Calculated properties

We ran PBEsol on a Rh_Co center in tetragonal IrCoGa2 [No. 123] (1 in every 8 substituted) and found that its DOS within ~0.4 eV of EF is 0.421 states/eV per atom, its electron spin polarization in an energy window around EF is 5.79 % and its maximum local spin moment is 0.374 Bohr magnetons.
We ran r2SCAN+D3(BJ)-ATM on a Ga_Ge center in hexagonal LaCu3Ge2 [No. 194] (1 in every 12 substituted) and found that its DOS within ~0.4 eV of EF is 0.385 states/eV per atom.
We ran HSE06 on orthorhombic MgCo2AsP [No. 42] and found that its DOS within ~0.4 eV of EF is 0.383 states/eV per atom and its E_mix (ref. MgCo2P2 and MgCo2As2, both I4/mmm) is 72.55 meV per atom.
When a Sc_Hf center in tetragonal Hf2Ge [No. 140] (1 in every 16 substituted) is calculated with MS-B86bl, the DOS within ~0.4 eV of EF is 0.506 states/eV per atom.
When a P_S center (site 1 of 3) in trigonal Pt3TeS3Se2 [No. 156] (1 in every 12 substituted) is calculated with GFN1-xTB (tight binding), the DOS within ~0.4 eV of EF is 0.284 states/eV per atom.
We ran r2SCAN on monoclinic Pd6Al5 [No. 12] and found that its DOS within ~0.4 eV of EF is 0.364 states/eV per atom.
When a neutral V_Zr center (site 1 of 2) in monoclinic Zr2WMoC4 [No. 10] (simulation box of 32 atoms) is calculated with r2SCAN+SOC, the DOS within ~0.4 eV of EF is 0.303 states/eV per atom.
When an In_Ta center in rhombohedral TaS2 [No. 166] (25% In substitution) is calculated with r2SCAN+rVV10, the DOS within ~0.4 eV of EF is 0.338 states/eV per atom.
When a neutral Pt vacancy (9-fold site) in CaPt3P [Pm] (30-atom cell) is calculated with HSEsol, the DOS within ~0.4 eV of EF is 0.365 states/eV per atom.
We ran rVV10 on a Fe_W center (6-fold site) in orthorhombic NbWS3Te [No. 25] (12.5% Fe substitution) (remark: doubtful: the cells may differ in a second way, such as a distortion that only some of them made, so their differences needn't come from the stated change) and found that its DOS within ~0.4 eV of EF is 0.408 states/eV per atom.
We ran rVV10 on a neutral V_S center (site 1 of 3) in trigonal Sn4S3Se2Te3 [No. 156] (simulation box of 36 atoms) and found that its DOS within ~0.4 eV of EF is 0.382 states/eV per atom.
When a Cl_Se center (next to 2 Pt and 1 Ta) in a sheet of TaPtS2Se2 (25% Cl substitution) is calculated with LDA, the DOS within ~0.4 eV of EF is 0.362 states/eV per atom.
When cubic Sn7C [No. 215] is calculated with LDA, the DOS within ~0.4 eV of EF is 0.369 states/eV per atom.
We ran r2SCAN on a Ni_Pd center (site 3 of 3) in tetragonal Ti4Pd5Zn [No. 123] (1 in every 20 substituted) (remark: doubtful: the cells may be in different spin or electronic states, so their differences needn't come from the stated change) and found that its DOS within ~0.4 eV of EF is 0.770 states/eV per atom, its electron spin polarization in an energy window around EF is 14.16 %, its total spin magnetic moment of the cell is 12.72 Bohr magnetons and its maximum local spin moment is 0.712 Bohr magnetons.
When Ga substituting for Sn (next to 8 In and 4 Sn) in In4Sn5 [I4/mmm] (1 in 15) is calculated with r2SCAN (remark: doubtful), the DOS within ~0.4 eV of EF is 0.443 states/eV per atom.
We ran BEEF-vdW on monoclinic Zr2CoRuSi2 [No. 12] and found that its DOS within ~0.4 eV of EF is 0.584 states/eV per atom.
We ran r2SCAN on a Sc_Pt center in L12 FePt3 (4.17% Sc substitution) (remark: not the ground state) and found that its DOS within ~0.4 eV of EF is 0.725 states/eV per atom, its electron spin polarization in an energy window around EF is -36.28 %, its total spin magnetic moment of the cell is 36.68 Bohr magnetons and its maximum local spin moment is 3.583 Bohr magnetons.
When a La_Ba center (12-fold site) in rhombohedral Ba4As [No. 166] (1 in every 28 substituted) is calculated with r2SCAN+SOC, the DOS within ~0.4 eV of EF is 1.168 states/eV per atom.
When Zr2Pt2TeS2Se5 [Pm] is calculated with LDA, the DOS within ~0.4 eV of EF is 0.183 states/eV per atom.
When a neutral V_Zn center in tetragonal HfRhPtZn [No. 119] (simulation box of 32 atoms) is calculated with MS-B86bl, the DOS within ~0.4 eV of EF is 0.321 states/eV per atom.
We ran r2SCAN+SOC on an Y_Zr center (site 3 of 3) in tetragonal Zr5Ru [No. 123] (1 in every 20 substituted) and found that its DOS within ~0.4 eV of EF is 1.081 states/eV per atom.
We ran r2SCAN on Mg substituting for Nb in A15 Nb3Ge [Pm-3n] (16.7% Mg) and found that its DOS within ~0.4 eV of EF is 0.656 states/eV per atom.
When a neutral Cu_Pt center in hexagonal BaPt3Cu2 [No. 191] (simulation box of 36 atoms) is calculated with HSE06, the DOS within ~0.4 eV of EF is 0.233 states/eV per atom.
When a neutral Ge-on-Ni antisite (site 4 of 4) in Ni9Ge2As [P4/mmm] (48-atom cell) is calculated with r2SCAN, the DOS within ~0.4 eV of EF is 0.676 states/eV per atom.
When monoclinic V5S8 [No. 12] is calculated with BEEF-vdW, the DOS within ~0.4 eV of EF is 0.724 states/eV per atom, the electron spin polarization in an energy window around EF is 15.21 % and the maximum local spin moment is 1.709 Bohr magnetons. Experimentally, it has an ordered moment of 1.5 μB (for V, neutron diffraction).
When orthorhombic Sc2Fe4SiGeC2 [No. 38] is calculated with rev-vdW-DF2, the DOS within ~0.4 eV of EF is 0.880 states/eV per atom.
We ran r2SCAN on triclinic Pt3Cu16Au2Zn3 [No. 1] (mid pair) and found that its DOS within ~0.4 eV of EF is 0.330 states/eV per atom.
We ran PBEsol on L10 NiFe and found that its DOS within ~0.4 eV of EF is 0.839 states/eV per atom, its electron spin polarization in an energy window around EF is -20.40 % and its maximum local spin moment is 2.574 Bohr magnetons. In the lab, Fe0.5Ni0.5 (alloy, Fm-3m) shows an ordered moment of 2.54 μB (single crystal, for Fe, 300 K, disordered, neutron scattering).
We ran HISS+SOC on trigonal Nb2V2CN3 [No. 156] and found that its DOS within ~0.4 eV of EF is 0.256 states/eV per atom.
We ran r2SCAN on a neutral V_Sb center in tetragonal Ni9Zn2Sb [No. 123] (simulation box of 48 atoms) and found that its DOS within ~0.4 eV of EF is 0.810 states/eV per atom, its electron spin polarization in an energy window around EF is -54.74 %, its total spin magnetic moment of the cell is 14.93 Bohr magnetons and its maximum local spin moment is 0.548 Bohr magnetons.
When triclinic CuWO4 is calculated with PBEsol (remark: not the ground state), the DOS within ~0.4 eV of EF is 0.209 states/eV per atom, the electron spin polarization in an energy window around EF is -23.67 % and the maximum local spin moment is 0.607 Bohr magnetons. In experiments on it, the ordered moment is 0.67 μB (for Cu).
We ran r2SCAN on orthorhombic V2AuS4 [No. 44] and found that its DOS within ~0.4 eV of EF is 0.599 states/eV per atom.